According to PET-OMat-S (machine-learned potential), a sheet of CoCrS2Cl2 has an E_form of -0.78 eV atom⁻¹.
At the revPBE+D3(BJ) level, ordered In0.2Ga0.2Al0.6Sb (No. 44) (remark: doubtful: it includes the strain energy of another functional's geometry) shows an E_form of -0.03 eV atom⁻¹.
At the PBE0@PBE level, Ga2Al4AsPSb4 (No. 156) (biaxially strained by -1.6% in the (0001) plane) shows a theoretical electronic band gap of 1.40 eV.
According to PBE+D3(BJ), ZrSSe (P3m1) has a mass density of 4.773 g/cm3, an average nearest-neighbor distance ⟨d_NN⟩ of 2.622 angstrom, a lattice parameter a of 3.692 angstrom, a unit cell dimension c of 11.92 angstrom and an average nearest-neighbor distance at the 6-coordinate Zr site of 2.622 angstrom.
At the PET-OMAD-S (machine-learned potential) level, hcp Pd (P63/mmc) (+1% biaxial strain in the (10-10) plane) shows a V/N of 14.7 Å3/atom. Experiment gives unstrained Pd (Fm-3m) a volume of 14.75 Å³/atom (diffraction).
According to PBE, ordered Hf0.5Ti0.5O2 (No. 141) (at the lattice parameters of HfZrO4) has an average nearest-neighbor distance ⟨d_NN⟩ of 2.194 angstrom and an average nearest-neighbor distance at the 8-coordinate Ti site of 2.187 angstrom.
At the PBEsol level, ordered Sc0.5Al0.5N (No. 187) (remark: without LO-TO splitting) shows a highest-frequency Γ mode without LO–TO splitting of 666 cm⁻¹.
According to PBEsol, a two-dimensional structure of AlCl3 (under an in-plane biaxial strain of +1%) has a strain energy E_s of 1.132 meV atom⁻¹ and an avg. in-plane σ_2D (tension > 0) of 0.511 N/m.
According to r²SCAN, Na5MnSbO6 (No. 163) has a largest local magnetic moment (spin contribution) of 4.540 Bohr magnetons.
At the PBE level, Hf5CN4 (No. 166) ((0001) plane strained biaxially by -2.4%, remaining dimensions unchanged) shows a DOS near E_F (about ±0.2 eV) of 0.267 states/eV per atom, a strain energy E_s of 28.16 meV atom⁻¹ and a half-trace of the in-plane stress tensor (compression negative) of -16.51 GPa.
According to PBE, MgAu2C2 (No. 164) has an E_form of 1.19 eV atom⁻¹.
According to AM05, SnAl2HfO6 (No. 123) (under 4 GPa) has a theoretical min. direct gap of 2.180 eV.
At the revPBE level, SnSi2Ge3 (No. 156) shows an E_form of 0.09 eV atom⁻¹.
According to rev-vdW-DF2, Ga2B2N3As (No. 25) (under 2 GPa) has a V/N of 13.3 Å3/atom.
At the WC level, L12 Fe3Ga (Pm-3m) (+1.5% uniaxial strain along [001]) shows a theoretical electronic band gap of 0.00 eV.
At the PBE level, ZrGeO4 (No. 115) shows a theoretical min. direct gap of 1.040 eV.